Formula  Symmetry  Functional  Result  observed
YMgAuO3  P21/m  r²SCAN  calculated least direct gap 2.39 eV  -
gold scandium oxide (AuScO)  R-3m, #166  r²SCAN  calculated least direct gap 0.87 eV  -
Cs2TlCuMn2Te4  P42/nnm, #134  HSE  calculated least direct gap 1.27 eV  -
magnesium germanium arsenide  P41212, #92  HSE  calculated least direct gap 1.57 eV  -
CaB2H8  C2, #5  HSE  calculated least direct gap 5.14 eV  -
palladium sulfide (Pd4S5)  C2/m, #12  r2SCAN+rVV10  calculated least direct gap 0.09 eV  -
chromium vanadium fluoride (CrVF8)  P2, #3  r2SCAN+U+rVV10  calculated least direct gap 1.39 eV  -
In2SbSe5  P3m1, #156  r2SCAN+rVV10  calculated least direct gap 0.52 eV  -
rubidium copper palladium sulfide (Rb2CuPd2S4)  Pm, #6  HSE  calculated least direct gap 1.50 eV  -
Ba2PtSiO6  P212121, #19  r²SCAN  calculated least direct gap 2.15 eV  -
rhombohedral bismuth(III) telluride  -  HSE  calculated least direct gap 0.86 eV  smallest direct gap 0.18 eV
K3MnGa2O6(OH)4  C2  HSE  calculated least direct gap 2.00 eV; calculated band gap with spin-orbit coupling 2.00 eV  -
WNF  P21/c, #14  r2SCAN+rVV10  calculated least direct gap 0.94 eV  -
Ga2IrO6  P21212  HSE  calculated least direct gap 1.37 eV  -
scandium beryllium aluminum carbide (ScBe3AlC3)  R3m, #160  HSE  calculated least direct gap 2.54 eV  -
ferroelectric tin hypothiodiphosphate  -  HSE  calculated least direct gap 2.90 eV  -
Sn2GeO4  P21/c, #14  r2SCAN+rVV10  calculated least direct gap 2.06 eV  -
TiRuO4  I41md  r2SCANh  calculated least direct gap 1.40 eV; density 5.64 g/cm³; energy above competing phases 36 meV/atom  -
rubidium cobalt oxide (Rb6Co2O7)  P21/c, #14  HSE  calculated least direct gap 3.23 eV  -
magnesium telluride  Fm-3m, #225  HSE  calculated least direct gap 3.10 eV  MgTe (F-43m): band gap 3.6 eV
ScBe2CN  P3m1, #156  HSE  calculated least direct gap 2.65 eV  -
Sc3BSe6  C2/m, #12  r2SCAN+rVV10  calculated least direct gap 1.16 eV  -
scandium tantalum nitride (ScTa3N6)  Ia-3, #206  r2SCANh  calculated least direct gap 1.17 eV; calculated band gap with spin-orbit coupling 1.03 eV; density 9.57 g/cm³; energy above competing phases 0 meV/atom  -
yttrium osmium oxide (YOsO4)  P21, #4  HSE  calculated least direct gap 2.05 eV; density 7.83 g/cm³; energy above competing phases 9 meV/atom  -
MgGa2SiAs4  I-4, #82  r2SCAN+rVV10  calculated least direct gap 0.97 eV  -
GeNbO4  P1, #1  r²SCAN  calculated least direct gap 1.42 eV  -
KNaMoO2F4  P4/nmm  HSE  calculated least direct gap 3.34 eV  -
chalcopyrite ZnGeSb2  I-42d  HSE  calculated least direct gap 0.59 eV; calculated band gap with spin-orbit coupling 0.37 eV  -
scandium iridium sulfide (ScIrS3)  P21/c, #14  r2SCAN+rVV10  calculated least direct gap 1.02 eV  -
Ba3Ge4O6  P-1, #2  r²SCAN  calculated least direct gap 0.50 eV  -
sodium lithium sulfide (NaLiS)  P63/mmc, #194  HSE  calculated least direct gap 4.23 eV  -
copper manganese oxide (CuMnO2)  C2/c, #15  r2SCAN+U  calculated least direct gap 1.23 eV  -